We ran HSE06 on PtMoSe3Te (space group Pm) and found that its computed band gap is 0.0 eV. We ran M06-HF on HfSi3C4 (space group P-43m) (Imm2 atomic arrangement with 50% mixed pairs) and found that its median energy of the optical transitions is 11.94 eV. We ran DD-PBE0 on C18H10Cl2O2S2 (space group P-1) (+1.5% [100] uniaxial strain, lateral dimensions fixed) and found that its computed smallest direct gap is 2.985 eV. Measurements on unstrained C18H10Cl2O2S2 (P-1) find an optical gap of 2.08 eV (295 K, optical spectroscopy). We ran r2SCAN on USn3 (space group Pm-3m) (remark: not the ground state; doubtful) and found that its net magnetic moment is 0.6 μB per atom.